Benchmark for Th3P4-type Nd3S4

Thermal expansion at 300 K: calculated: r2SCAN 30.6 10⁻⁶/K; r2SCAN, quasi-harmonic to first order 21.3 10⁻⁶/K | measured: 14.5 10⁻⁶/K
Volume: calculated: r2SCAN 22.65 Å³/atom; r2SCAN+rVV10 22.4 Å³/atom | measured: 22.13 Å³/atom (diffraction)
Density: calculated: r2SCAN 5.87 g/cm³; r2SCAN+rVV10 5.94 g/cm³ | measured: 6.02 g/cm³ (x-ray); 5.91 g/cm³ (pycnometry)
Formation energy: calculated: r2SCAN+rVV10 -2.377 eV/atom; r2SCAN -2.337 eV/atom | measured: -388 kcal/mol, or -2.4 eV/atom (formation enthalpy, 298 K)